rock-salt NbC (Fm-3m) / DFT-PBEsol / elastic constant C44 174.9 GPa / polycrystalline Poisson's ratio ν (Hill average) 0.225 / longitudinal sound speed in the polycrystalline material 8.778 km s⁻¹ / v_t (polycrystal) 5.229 km s⁻¹ / Debye temperature from elastic constants 775.5 K [observed: C44 150 GPa (rock salt, single crystal), Poisson's ratio 0.21 (fcc), Debye temperature 790 K (calorimetric, T³ term of the low-temperature heat capacity)]
intermetallic Na3Au (Fm-3m) / DFT (LDA) / elastic constant C44 21.27 GPa / polycrystalline Poisson's ratio ν (Hill average) 0.337